First-principles data

| Formula | Symmetry | Case | Method | Remark | Result | expt. |
|---|---|---|---|---|---|---|
| cubic Ru₇Cu | Fm3̄m, cubic | - | GFN1-xTB (tight binding) | - | bulk elastic modulus 188 GPa | - |
| rhombohedral Pb₂CdSnSe₄ | R3m, rhombohedral | +1.6% [0001] uniaxial strain, lateral dimensions fixed | MACE-MPA-0 (machine-learned potential) | without LO-TO splitting | highest-frequency Γ mode without LO–TO splitting 163 cm^-1 | - |
| orthorhombic Hf₂MoPd | Cmmm, orthorhombic | - | GGA-PBEsol | doubtful: it relaxed to a cell whose proportions differ from the given one's by over 8% | computed bandgap energy 0.00 eV | - |
| orthorhombic Cd₂PbS₂Te | Imm2, orthorhombic | cell parameters taken from Cd₂HgS₂Te | PET-OMat-S+D3(BJ) (machine-learned potential) | - | wavenumber of the lowest-lying optical phonon at the Brillouin zone centre (negative if imaginary) -37.63 cm^-1 | - |
| rhombohedral Ca₂Zn₃STe₄ | R3m, rhombohedral | - | r²SCAN-L | - | electron effective mass m* 0.16 mₑ | - |
| SrNiSi | P4/nmm | - | GGA-PBEsol | - | DOS near E_F (about ±0.2 eV) 0.603 states/eV per atom | - |
| cubic ScLiZnAl | F4̄3m, cubic | - | GGA-PBEsol | without LO-TO splitting | highest-frequency Γ mode without LO–TO splitting 407 cm^-1 | - |
| hexagonal WHfS₄ | P6̄m2, hexagonal | - | DFT-LDA | - | volume 18.5 A^3/atom | - |
| monoclinic Zr₂TiSSe₅ | Cm, monoclinic | external pressure of 2 GPa | vdW-DF-cx | - | computed bandgap energy 0.00 eV | - |
| orthorhombic Mg₂Pd₂Ga | Immm, orthorhombic | - | PET-OMat-S (machine-learned potential) | - | volume 17.9 A^3/atom | - |
| half-Heusler TiIrAs | F-43m | at 8 GPa | DD-r²SCANH | - | computed bandgap energy 1.60 eV | - |
| MgCd2S3 | P-3m1 | - | HSE | - | computed E_g^dir 2.515 eV | - |
| Sr6AsN | C2/m | - | DFT-LDA | - | wavenumber of the lowest-lying optical phonon at the Brillouin zone centre (negative if imaginary) 53.32 cm^-1 | - |
| cubic SrPbFeBiO₆ | F4̄3m, cubic | - | LDA+SOC | not the ground state; doubtful: the result may owe much to the strain of another method's geometry | DOS near E_F (about ±0.2 eV) 0.336 states/eV per atom; max. atomic spin moment m_s 2.328 μ_B | - |
| delafossite CuAlO₂ | R3̄m, rhombohedral | uniaxially strained by -2% along [0001] | GGA-PBEsol | without LO-TO splitting | highest-frequency Γ mode without LO–TO splitting 787 cm^-1 | unstrained CuAlO2 (rhombohedral delafossite, R-3m): highest zone-centre phonon = 767.2 cm⁻¹ (Raman spectroscopy) |
| rhombohedral Al₄TeSeS₂ | R3m, rhombohedral | - | HSE06+D3(BJ) | - | volume 23.6 A^3/atom | - |
| orthorhombic BaAl₂Se₂Te₂ | Cccm, orthorhombic | uniaxially strained by +2% along [100] | r²SCAN+D4+SOC | - | volume 32.7 A^3/atom | - |
| KNbTe2 | P-6m2 | - | GGA-PBEsol | - | wavenumber of the lowest-lying optical phonon at the Brillouin zone centre (negative if imaginary) 88.84 cm^-1 | - |
| cubic Zr₆RhSn | Pm3̄, cubic | - | SG4 | - | ΔE_f -0.39 eV/atom | - |
| orthorhombic Ga₃NAs₂ | Imm2, orthorhombic | - | HISS | doubtful | computed E_g^dir 0.585 eV | - |
| orthorhombic MnCo | Pmma, orthorhombic | - | PET-OMAD-S (machine-learned potential) | - | volume 10.0 A^3/atom | - |
| tetragonal BaMn₂SbAs | I4mm, tetragonal | - | GGA-PBEsol | not the ground state | wavenumber of the lowest-lying optical phonon at the Brillouin zone centre (negative if imaginary) 93.00 cm^-1 | - |
| BaSn2O3 | C2/c | - | GGA-PBEsol | - | polycrystalline transverse sound velocity 1.778 km s⁻¹; Debye temperature Θ_D from the average sound velocity 217.2 K | - |
| SrLuCuSe2S | Cmc21 | - | GGA-PBEsol | - | ΔE_f -1.59 eV/atom | - |